Simulation summary

When tetragonal Sc3Cu2Zn in P4/mmm is calculated with LDA, the theoretical electronic band gap is 0.00 eV. We ran r2SCAN on BaCaZnSe3 in Cmcm and found that its theoretical electronic band gap is 2.29 eV. Experiment gives unstrained CuSiO3 (dehydrated dioptase, R-3) a band gap of 3.52 eV (powder, 300 K, UV-VIS reflectance). We ran rev-vdW-DF2+U on CuSiO3 in Pmma (+3% uniaxial strain along [010], other dimensions held) (remark: not the ground state) and found that its theoretical electronic band gap is 1.94 eV. When hexagonal Ta5WN6 in P-6 is calculated with HSE06, the theoretical electronic band gap is 0.00 eV. We ran PBEsol+DMFT on In2CuO4 in P4/ncc (on the lattice of Bi2CuO4) and found that its theoretical electronic band gap is 1.53 eV. When tetragonal Rh2ZnSi in P4/mmm (in the Rh2ZnAl lattice) is calculated with SCAN, the theoretical electronic band gap is 0.00 eV. When CaY2Cu2Au in I4mm is calculated with r²SCAN+D3(BJ)-ATM, the theoretical electronic band gap is 0.00 eV. We ran r²SCANh on Sc2YAlN4 in P3m1 (on the lattice of Sc2InAlN4) and found that its theoretical electronic band gap is 3.50 eV. We ran HSE06 on monoclinic Cs3RbAuI2Cl in Pm and found that its theoretical electronic band gap is 3.94 eV. We ran vdW-DF3-opt1 on Rb4HCl3 in Cmmm and found that its theoretical electronic band gap is 3.49 eV. When monoclinic ScBiSb2Se2Te4 in Pm (under biaxial strain of +1.5% in the (010) plane, other dimensions fixed) is calculated with r²SCAN+D3(BJ), the theoretical electronic band gap is 0.84 eV. When monoclinic NbW2S4Te2 in Cm (pressure: 4.5 GPa) is calculated with optB88-vdW, the theoretical electronic band gap is 0.00 eV.